Simulation summary

Q: What does r2SCAN+rVV10 give for MgBrF (space group Pmmn)?
A: The magnetic moment per atom is 0.0 Bohr magnetons per atom.

Q: What does r²SCAN give for LiCu(CN)2 (space group P3m1)?
A: The computed band-gap energy is 1.7 eV.

Task: estimate the r²SCAN result for Sr2SiO4 (space group Pnma).
Answer: magnetic moment per atom 0.0 Bohr magnetons per atom

Task: estimate the PBE result for W2Re3Co3B4 (space group Pm).
Answer: magnetic moment per atom 0.0 Bohr magnetons per atom

Q: What does PBE give for Ag2FeO4 (space group Fddd)?
A: The highest magnetic moment on any atom is 1.00 μB, the magnetization is 0.00 T, the absolute DOS spin polarization at EF is 0.0 % and the ferromagnetic stabilization energy relative to the lowest competing magnetic order is -29 meV per magnetic atom.

Q: What does r²SCAN give for HfZnPN (space group R-3m)?
A: The calculated density is 8.07 g/cm3, the decomposition energy ΔEd (compound minus competing phases) is 40 meV per atom and the cohesive energy Ec is 5.08 eV/atom.

Q: What does HSE06 give for inverse spinel CuFe2O4 (space group Imma)?
A: The highest magnetic moment on any atom is 3.99 μB, the magnetization is 0.16 T and the ferromagnetic stabilization energy relative to the lowest competing magnetic order is -143 meV per magnetic atom.
When CuFe2O4 (inverse spinel) is measured, the saturation magnetisation is 0.17 T.

Task: estimate the r²SCAN result for TaBe3 (space group R-3m).
Answer: formation energy per atom -0.3 eV/atom

Task: estimate the r²SCAN result for SrCu2O2 (space group I41/amd).
Answer: calculated density 5.62 g/cm3, decomposition energy ΔEd (compound minus competing phases) 22 meV per atom and cohesive energy Ec 4.58 eV/atom
Experimentally, it has a density of 5.54 g/cm³ (single crystal, X-ray density, X-ray diffraction).

Task: estimate the r²SCAN result for Ce3Ni2B2N3 (space group I4/mmm).
Answer: bulk modulus K 159 GPa

Task: estimate the r2SCAN+U result for Li2Co2(SO4)3 (space group C2).
Answer: formation energy per atom -1.7 eV/atom

Task: estimate the PBEsol result for CrMn2GaB4 (space group Pmmm).
Answer: formation energy per atom -0.4 eV/atom

Task: estimate the r²SCAN result for TaMoReB6 (space group P3m1) (NSP calculation).
Answer: calculated density 10.46 g/cm3, cohesive energy Ec 6.98 eV/atom and density of states at the Fermi level 0.26 per eV per atom

Task: estimate the r²SCAN result for PuFe2Si2 (space group C2/m).
Answer: computed band-gap energy 0.0 eV

Q: What does r2SCAN+rVV10 give for NiTa2Se2S3 (space group Cmcm)?
A: The magnetic moment per atom is 0.0 Bohr magnetons per atom.

Task: estimate the r²SCAN result for Eu2AlSiO6 (space group I4/mmm).
Answer: rigidity modulus 139 GPa and E-modulus 346 GPa

Q: What does rev-vdW-DF2 give for LaGe2SbSe6 (space group R3)?
A: The calculated density is 5.13 g/cm3 and the decomposition energy ΔEd (compound minus competing phases) is 83 meV per atom.

Q: What does r²SCAN give for Sr2AuN (space group Cmcm)?
A: The volume is 23 Å³ per atom.
Experimentally, it has a volume of 23.61 Å³/atom (diffraction).

Q: What does HSE06 give for Na3AcCl6 (space group P21/c)?
A: The volume is 29 Å³ per atom.

Task: estimate the r2SCAN+U result for FeMoO4 (space group P-421m).
Answer: calculated density 5.49 g/cm3 and decomposition energy ΔEd (compound minus competing phases) 7 meV per atom
As measured, FeMoO4 (β (MnMoO4 type, monoclinic), C2/m) has a density of 4.368 g/cm³ (X-ray density).

Q: What does r²SCAN give for Rb2BeTiO4 (space group C2221)?
A: The volume is 15 Å³ per atom.

Q: What does r²SCAN give for MoFeAl4 (space group P6422)?
A: The highest magnetic moment on any atom is 2.34 μB, the magnetization is 0.27 T, the absolute DOS spin polarization at EF is 79 % and the ferromagnetic stabilization energy relative to the lowest competing magnetic order is 59 meV per magnetic atom.

Q: What does r²SCAN give for Gd2YS4 (space group P4/mmm)?
A: The computed band-gap energy is 0.0 eV.

Task: estimate the PBE result for BaFeNiAs2 (space group P4/nmm).
Answer: formation energy per atom -0.6 eV/atom